Simulation summary

formula  symmetry  system  functional  result  lab value
ordered HgSe0.5Te0.5  C2/m  -  GGA-PBEsol  density 9.961 g/cm³; mean distance to the nearest neighbour 2.798 Å; lattice constant a 13.78 Å; lattice constant b 4.116 Å; lattice constant c 7.264 Å; β of the conventional cell 100.3 °  -
rutile TiO2  P4_2/mnm  -  GGA-PBEsol  density 4.291 g/cm³; mean distance to the nearest neighbour 1.941 Å; lattice constant a 4.587 Å; lattice constant c 2.938 Å; mean distance from the Ti site to its 6 nearest neighbours 1.952 Å  density 4.23 g/cm³ (rutile), a = 4.584, c = 2.953 Å (rutile)
TaC  P6_3/mmc  -  GGA-PBE  density 12.14 g/cm³; mean distance to the nearest neighbour 2.142 Å; lattice constant a 3.711 Å; lattice constant c 4.429 Å; mean distance from the Ta site to its 4 nearest neighbours 2.160 Å  TaC (NaCl type, Fm-3m): density 14.5 g/cm³ (X-ray density)
C15 ZrV2  Fd-3m  biaxial ε_∥ = -2.4%, (001) plane  r²SCAN  density 6.521 g/cm³; mean distance to the nearest neighbour 2.682 Å; shortest distance from Zr to its first shell of neighbours 2.987 Å; longest distance from Zr to its first shell of neighbours 3.176 Å; strain normal to the (001) plane 4.803 %  unstrained ZrV2 (Fd-3m): density 6.4 g/cm³
LiLaRu2O6  Imm2  -  r²SCAN  density 6.467 g/cm³; mean distance to the nearest neighbour 2.032 Å; lattice constant a 5.493 Å; lattice constant b 7.604 Å; lattice constant c 5.459 Å; mean distance from the Li site to its 5 nearest neighbours 2.227 Å  -
ScCu2AlO4  P-3m1  -  GGA-PBEsol  density 4.842 g/cm³; mean distance to the nearest neighbour 1.878 Å; lattice constant a 3.028 Å; lattice constant c 11.36 Å; mean distance from the Al site to its 6 nearest neighbours 1.973 Å  -
K3ScCl6  Fm-3m  -  r²SCAN  density 1.989 g/cm³; mean distance to the nearest neighbour 2.789 Å; lattice constant a 10.78 Å; mean distance from the K site to its first shell of neighbours 3.636 Å  -
Rb2AgCrF6  Fm-3m  -2% uniaxial strain along [110]  GGA-PBE  density 4.416 g/cm³; mean distance to the nearest neighbour 2.209 Å; shortest distance from F to its first shell of neighbours 1.939 Å; longest distance from F to its first shell of neighbours 1.942 Å; mean transverse strain 0.735 %  -
bcc Cr  -  -  GGA-PBEsol  density 7.765 g/cm³; mean distance to the nearest neighbour 2.435 Å; lattice constant a 2.812 Å; mean distance from the Cr site to its 8 nearest neighbours 2.435 Å  density 7.19 g/cm³ (wrought metal), a = 2.89 Å (α, bcc, Pd-containing alloy, lattice constant unchanged from pure Cr)
HfNbO4  C2/m  -  GGA-PBE  density 6.882 g/cm³; mean distance to the nearest neighbour 2.021 Å; lattice constant a 10.73 Å; lattice constant b 4.107 Å; lattice constant c 7.888 Å; β of the conventional cell 111.4 °  -
ordered AgTa0.5Nb0.5O3  C2  -  r²SCAN  density 6.113 g/cm³; mean distance to the nearest neighbour 1.990 Å; lattice constant a 5.424 Å; lattice constant b 9.319 Å; lattice constant c 6.460 Å; β of the conventional cell 103.1 °  -
rock-salt AlP  Fm-3m  -  r²SCAN  density 3.003 g/cm³; mean distance to the nearest neighbour 2.521 Å; lattice constant a 5.042 Å; shortest distance from Al to another atom 2.521 Å  AlP (cubic, F-43m): density 2.4 g/cm³ (300 K)
B2 GdCd  -  -  GGA-PBEsol  density 8.743 g/cm³; mean distance to the nearest neighbour 3.216 Å; lattice constant a 3.714 Å; mean distance from the Gd site to its 8 nearest neighbours 3.216 Å  a = 3.75 Å (powder, X-ray diffraction)
Si4GeC3  P-43m  biaxial ε_∥ = +1%, (001) plane  GGA-PBEsol  density 3.574 g/cm³; mean distance to the nearest neighbour 2.001 Å; shortest distance from Si to its first shell of neighbours 1.969 Å; longest distance from Si to its first shell of neighbours 2.219 Å; strain normal to the (001) plane -0.814 %  -
SnCdZn4O6  R3  -  LDA  density 6.390 g/cm³; mean distance to the nearest neighbour 1.991 Å; lattice constant a 5.654 Å; lattice constant c 16.58 Å; mean distance from the Sn site to its 4 nearest neighbours 2.221 Å  -
Sn2GePb2  R3m  -  GGA-PBE  density 6.528 g/cm³; mean distance to the nearest neighbour 2.818 Å; lattice constant a 4.685 Å; lattice constant c 58.15 Å; mean distance from the Pb site to its 4 nearest neighbours 2.923 Å  -
CuPt-ordered In0.5Ga0.5Sb  -  -  GGA-PBEsol  density 5.660 g/cm³; mean distance to the nearest neighbour 2.691 Å; lattice constant a 4.459 Å; lattice constant c 21.88 Å; shortest distance from Ga to another atom 2.646 Å  -
Zn5Se2Te3  Cm  -  GGA-PBE  density 5.328 g/cm³; mean distance to the nearest neighbour 2.545 Å; lattice constant a 14.08 Å; lattice constant b 4.253 Å; lattice constant c 10.39 Å; β of the conventional cell 119.7 °  -
SbIn  C2/m  -  GGA-PBEsol  density 7.512 g/cm³; mean distance to the nearest neighbour 3.208 Å; lattice constant a 5.083 Å; lattice constant b 3.915 Å; lattice constant c 5.273 Å; β of the conventional cell 94.64 °  SbIn (cubic, F-43m): density 5.789 g/cm³ (single crystal, 298 K)
NiSi2  I4/mcm  -  GGA-PBEsol  density 5.221 g/cm³; mean distance to the nearest neighbour 2.404 Å; lattice constant a 5.498 Å; lattice constant c 4.834 Å; mean distance from the Ni site to its 10 nearest neighbours 2.407 Å  NiSi2 (C1, Fm-3m): density 4.859 g/cm³ (X-ray)
CHf2O6  C2  -  GGA-PBEsol  density 6.496 g/cm³; mean distance to the nearest neighbour 1.620 Å; lattice constant a 8.729 Å; lattice constant b 5.888 Å; lattice constant c 4.789 Å; β of the conventional cell 105.0 °  -
TaNbCN  R3m  -  GGA-PBE  density 11.19 g/cm³; mean distance to the nearest neighbour 2.196 Å; lattice constant a 3.152 Å; lattice constant c 15.52 Å; mean distance from the Ta site to its 6 nearest neighbours 2.216 Å  -
Au3Bi2Sn  C2/m  -  GGA-PBEsol  density 13.30 g/cm³; mean distance to the nearest neighbour 2.856 Å; lattice constant a 9.229 Å; lattice constant b 5.353 Å; β of the conventional cell 93.70 °; mean distance from the Bi site to its 9 nearest neighbours 3.141 Å  -
ordered Mg0.5Cd0.5Al2O4  F-43m  -  GGA-PBE  density 4.277 g/cm³; mean distance to the nearest neighbour 1.960 Å; lattice constant a 8.333 Å; mean distance from the Al site to its 6 nearest neighbours 1.951 Å  -
Zr2HF  P-4m2  -  GGA-PBE  density 5.748 g/cm³; mean distance to the nearest neighbour 2.073 Å; lattice constant a 3.275 Å; lattice constant c 5.453 Å; mean distance from the Zr site to its 2 nearest neighbours 2.011 Å  -
SrAgPO4  Cmcm  -  GGA-PBEsol  density 4.959 g/cm³; mean distance to the nearest neighbour 1.792 Å; lattice constant a 5.906 Å; lattice constant b 9.409 Å; lattice constant c 7.002 Å; mean distance from the Sr site to its 6 nearest neighbours 2.475 Å  -
NiAs-type TiAs  P63/mmc  -  GGA-PBEsol  density 5.949 g/cm³; mean distance to the nearest neighbour 2.579 Å; lattice constant a 3.608 Å; lattice constant c 6.081 Å; mean distance from the Ti site to its 8 nearest neighbours 2.694 Å  a = 3.645, c = 6.109 Å (β, anti-NiAs type, 298 K)
Ta3MoO6  R3  -  GGA-PBEsol  density 10.95 g/cm³; mean distance to the nearest neighbour 2.088 Å; lattice constant a 4.825 Å; lattice constant c 16.57 Å; mean distance from the Ta site to its 6 nearest neighbours 2.111 Å  -
H2O  P42nm  -  r2SCAN+D3(BJ)  density 1.689 g/cm³; mean distance to the nearest neighbour 0.984 Å; lattice constant a 3.349 Å; lattice constant c 3.157 Å; shortest distance from H to another atom 0.984 Å  H2O (ice, P63/mmc): density 0.917 g/cm³ (269 K)
Ba2TiPbO6  P4/mmm  -  GGA-PBEsol  density 7.317 g/cm³; mean distance to the nearest neighbour 2.180 Å; lattice constant a 4.149 Å; lattice constant c 8.249 Å; mean distance from the Pb site to its 6 nearest neighbours 2.121 Å  -
SiSe2  I-42d  -  GGA-PBE  density 3.744 g/cm³; mean distance to the nearest neighbour 2.312 Å; lattice constant a 5.986 Å; lattice constant c 9.210 Å; mean distance from the Si site to its 4 nearest neighbours 2.312 Å  SiSe2 (phase not stated): density 3.665 g/cm³
α-PbO2-type GeO2  -  -  GGA-PBE  density 6.067 g/cm³; mean distance to the nearest neighbour 1.897 Å; lattice constant a 4.374 Å; lattice constant b 5.410 Å; lattice constant c 4.840 Å; shortest distance from Ge to another atom 1.897 Å  GeO2 (phase not stated): density 4.228 g/cm³ (given as specific gravity)